Computed values

When AgCoP2Se6 (C2/c) is calculated with r2SCAN+rVV10, the crystallographic density Dx is 5.04 g/cc, the decomposition energy ΔEd (compound minus competing phases) is 17 meV per atom and the cohesive energy Ec is 3.35 eV per atom.

When La8Ni4Ga4I3 (P-6m2) is calculated with the learned potential PET-OMATPES, at its own relaxed structure and not DFT's, the volume V after geometry optimisation with a machine-learned force field is 29.52 Å3/atom, the MLIP formation energy (MLIP-relaxed structures) is -0.834 eV per atom and the ΔE_MLIP vs. competing phases (all phases MLIP-relaxed) is 23 meV per atom.

When W2SeS3 (#187) is calculated with r2SCAN+D4, the net magnetization is 0.00 Bohr magnetons per atom.

When elpasolite Rb2NaYF6 (Fm-3m) is calculated with hybrid DFT (HSE06), the theoretical lowest direct bandgap is 8.86 eV.

When K2CuAlP2 (Ibam) is calculated with hybrid DFT (HSE06), the theoretical band gap is 1.81 eV.

When Cu2Hg4S5 (Amm2) is calculated with DFT (r2SCAN), the net magnetization is 0.00 Bohr magnetons per atom.

When La6OsI10 (P-1) is calculated with r2SCAN+rVV10, the volume is 41.8 Å3/atom. Experiment gives it a volume of 41.38 Å³/atom (293 K, diffraction).

When SrMgPd (#62) is calculated with DFT-PBE, the net magnetization is 0.00 Bohr magnetons per atom.

When Cr2AsO6 (#136) is calculated with DFT-PBE, the volume is 9.7 Å3/atom.

We ran r2SCAN+U on NiPdF4 (I-4m2) and found that its volume is 13.7 Å3/atom.

When Ca3B2N8 (#65) is calculated with DFT-PBE, the crystallographic density Dx is 1.93 g/cc, the decomposition energy ΔEd (compound minus competing phases) is 228 meV per atom and the cohesive energy Ec is 5.23 eV per atom.

We ran DFT (r2SCAN) on norbergite-type Fe3BO6 and found that its net magnetization is 0.00 Bohr magnetons per atom.

When Zr2TaTe2 (I4/mmm) is calculated with r2SCAN+rVV10, the crystallographic density Dx is 8.47 g/cc, the decomposition energy ΔEd (compound minus competing phases) is 145 meV per atom, the cohesive energy Ec is 5.78 eV per atom and the DOS at the Fermi level is 0.43 per eV per atom.

When NaNiIO6 (#149) is calculated with the RPA on the volume (on PBEsol's orbitals), the equilibrium volume V0 within the random phase approximation (RPA) is 12.25 Å3/atom.

We ran DFT (r2SCAN) on Na5GaS4 (P-421c) and found that its E_f is -1.20 eV per atom.

We ran GW (G₀W₀@r2SCAN) on AuInSe2 (#49) (start: r²SCAN) and found that its theoretical band gap is 2.14 eV.

When TiNI (#29) is calculated with r2SCAN+rVV10, the exfoliation energy (E_exf) is 14.0 meV/Å^2.

We ran DFT (r2SCAN) on Ca(BH4)2 (I4/m) and found that its net magnetization is 0.00 Bohr magnetons per atom.

We ran r2SCAN+rVV10 on Mg2TiO3(TeO3) (#148) and found that its E_f is -2.60 eV per atom.

We ran r2SCAN+D4 on P2I7O6Cl5 (#1) and found that its volume is 30.2 Å3/atom.

When Li2NpTe2 (#139) is calculated with DFT-PBE, the volume is 23.7 Å3/atom.

We ran DD-RSH-CAM with spin-orbit coupling on CdInBr3 (Cmcm) and found that its theoretical DD-RSH-CAM minimum direct gap minus fundamental gap is 0.21 eV.

When PdF3 (#148) is calculated with DFT (r2SCAN), the B0 is 42 GPa.

When Ni3PbGeS2 (R-3m) is calculated with DFT (r2SCAN), the volume is 16.5 Å3/atom.

We ran DFT-PBE on Pr2Co2SiC (#71) (remark: 4f levels left out) and found that its theoretical band gap is 0.00 eV.

We ran DFT (r2SCAN) on KLu(SO4)2 (#148) and found that its crystallographic density Dx is 3.97 g/cc, its decomposition energy ΔEd (compound minus competing phases) is -13 meV per atom and its cohesive energy Ec is 5.05 eV per atom.

When Ba3Sn2O5(OH)4 (#5) is calculated with r2SCAN+rVV10, the crystallographic density Dx is 6.14 g/cc, the decomposition energy ΔEd (compound minus competing phases) is 24 meV per atom and the cohesive energy Ec is 4.83 eV per atom.

We ran DFT-PBE on GdAsO4 (#63) and found that its volume is 15.6 Å3/atom.

We ran DFT (r2SCAN) on ZrMn2FeIr4 (#139) and found that its largest atomic magnetic moment is 3.85 μ_B, its saturation magnetic polarisation Js is 0.43 T, its absolute value of the spin polarization at EF is 31 % and its ferromagnetic stabilization energy relative to the lowest competing magnetic order is -20.2 meV per magnetic atom.

When GdTa2Ge2 (#139) is calculated with DFT (r2SCAN), the E_f is -0.58 eV per atom.

We ran DFT (r2SCAN) on Ba2CoMoO6 (#225) and found that its E_f is -2.51 eV per atom.

When Pb2IF3 (#5) is calculated with DFT (r2SCAN), the E_f is -2.09 eV per atom.